First-principles data

crystal & symmetry & system & method & remark & volume [Å³/atom] & experiment \\
\hline
orthorhombic As1 Mg1 P1 & I2$_1$2$_1$2$_1$ & 1/1 SL & SG4 & - & 21.9 & - \\
tetragonal Au2 Ga1 & I4/mmm & - & HSE & - & 17.1 & Au2 Ga1 (Cmc21): volume = 16.81 Å³/atom (diffraction) \\
rhombohedral Cs1 P1 Pb1 & R3m & - & PET-OMAD-S (machine-learned potential) & - & 34.3 & - \\
trigonal Cr1 N4 W1 Zn2 & P3m1 & 1/1 SL & PET-OMat-S (machine-learned potential) & - & 10.1 & - \\
monoclinic As1 O6 Sb1 U1 & C2/m & 2/2 SL & HSE06+D3(BJ) & - & 14.1 & - \\
alpha-titanium & - & - & vdW-DF-C09 & - & 16.8 & volume = 17.66 Å³/atom (diffraction) \\
tetragonal Co1 Ir4 Ni2 Pt1 & P$\bar{4}$m2 & 1/1 SL & GGA-PBEsol & - & 12.8 & - \\
ScTlCu2O4 & P-3m1 & 1 + 1 superlattice & r²SCAN & - & 14.0 & - \\
orthorhombic Fe1 Ge2 Pr1 & Cmcm & - & r²SCAN & doubtful & 19.6 & - \\
cubic Mn4 Ti1 Zr1 & F$\bar{4}$3m & - & r²SCAN & doubtful & 14.0 & - \\
Ti4Fe2IrRh & P4/mmm & 1 + 1 superlattice & optPBE-vdW & - & 14.2 & - \\
tetragonal As2 Ni2 Yb1 & I4/mmm & - & r²SCAN & - & 15.9 & - \\
tetragonal As1 Dy2 O8 V1 & I$\bar{4}$m2 & 1/1 SL & MACE-MPA-0 (machine-learned potential) & - & 13.7 & - \\
rhombohedral In1 O3 Sc1 & R3c & - & HSE & - & 12.2 & - \\
trigonal S1 Se1 Sn1 & P3m1 & 3/3 SL & HSE06+D3 & - & 25.0 & - \\
delafossite copper scandium oxide & R$\bar{3}$m & - & LDA & - & 12.2 & volume = 12.75 Å³/atom (diffraction) \\
monoclinic Cd1 Mg1 N1 Sc1 & P2/m & 3/3 SL & r²SCAN & - & 18.0 & - \\
SiGeSe2S2 & P21 & 2 + 2 superlattice & HSE06+D3 & - & 26.8 & - \\
tetragonal Ge3 Pd4 Sr2 Zn1 & P$\bar{4}$m2 & - & HSE03 & - & 19.9 & - \\
tetragonal Al4 As1 Au3 Ba2 & P$\bar{4}$m2 & - & HSE & - & 22.7 & - \\
monoclinic Bi1 Ca1 O4 Sb1 & Cm & 1/1 SL & LDA & - & 15.8 & - \\
orthorhombic Ge1 Ir1 & Pnma & - & LAK & - & 16.1 & volume = 15.37 Å³/atom (diffraction) \\
orthorhombic Al1 Ca4 Cd1 Pt4 & Pmmm & 1/1 SL & r²SCAN & - & 21.9 & - \\
body-centered cubic palladium & - & - & TPSS & - & 15.0 & Pd (Fm-3m): volume = 14.71 Å³/atom (diffraction) \\
monoclinic Al1 Ga2 Ir2 La2 & Cm & - & GGA-PBEsol & - & 20.1 & - \\
BaPbTi2O6 & P4mm & 1 + 1 superlattice & GGA-PBEsol & - & 12.5 & - \\
Pb3NBi & P63/mmc & - & PET-OMAD-S (machine-learned potential) & - & 25.4 & - \\
cubic Nb3 Sb1 & Pm$\bar{3}$n & - & GGA-PBEsol & - & 18.0 & volume = 18.24 Å³/atom (diffraction) \\
BaCo2GaAs & Cmme & 2 + 2 superlattice & GGA-PBEsol & - & 19.1 & - \\
trigonal sodium titanium disulfide & P$\bar{3}$m1 & - & SevenNet-l3i5 (machine-learned potential) & - & 18.4 & NaTiS2 (R-3m): volume = 17.87 Å³/atom (diffraction) \\
tetragonal Bi2 Sr1 Zn2 & I4/mmm & - & r²SCAN & - & 27.4 & - \\
Ba4SbBiO & I4mm & - & GGA-PBEsol & - & 35.8 & - \\